First-principles data

When BaAl₂C₂ (space group #164) is calculated with PET-OMAD-S (machine-learned potential), the cell volume per atom is 15.1 A^3/atom.
We ran HSE06 on RbK₅P₂ (space group #156) (+1.5% biaxial strain in the (0001) plane) and found that its cell volume per atom is 37.0 A^3/atom.
When SrCa₃Ru₄P₄ (space group #107) is calculated with HSE06, the cell volume per atom is 22.1 A^3/atom.
We ran r2SCAN on Zr₃TiIn₂C₂ (space group #156) and found that its cell volume per atom is 17.6 A^3/atom.
When Ga₂STe₂ (space group #44) is calculated with WC, the cell volume per atom is 28.4 A^3/atom.
When AgAsSe (space group #164) is calculated with LDA, the cell volume per atom is 25.3 A^3/atom.
When NbAu₃ (space group #123) is calculated with vdW-DF3-opt2, the cell volume per atom is 17.4 A^3/atom.
We ran MACE-MPA-0 (machine-learned potential) on MgY₃O (space group #221) and found that its cell volume per atom is 22.8 A^3/atom.
When Rh2O3(II)-type In₂O₃ is calculated with HSE06, the cell volume per atom is 12.3 A^3/atom. Measurements on In2O3 (R-3c) find a volume of 12.61 Å³/atom (diffraction).
When Sc₂CrN₃ (space group #12) is calculated with PBE0 (remark: doubtful: the cell isn't fully relaxed), the cell volume per atom is 10.5 A^3/atom.
We ran r2SCAN-L on HfTa3C4 (space group Cmmm) and found that its cell volume per atom is 11.5 A^3/atom.
When Rb₂PdAs₂ (space group #63) is calculated with r2SCAN, the cell volume per atom is 31.0 A^3/atom.
We ran PBEsol on CaZn₃O₄ (space group #221) and found that its cell volume per atom is 10.7 A^3/atom.
When Al₂TaNbSe₈ (space group #71) is calculated with r2SCAN-L, the cell volume per atom is 23.3 A^3/atom.
We ran r2SCAN+D3(BJ) on HOF (space group #19) (remark: doubtful: two programs disagree under rVV10) and found that its cell volume per atom is 9.1 A^3/atom.
We ran PBEsol on Ni5Ag3 (space group Cmmm) and found that its cell volume per atom is 12.7 A^3/atom.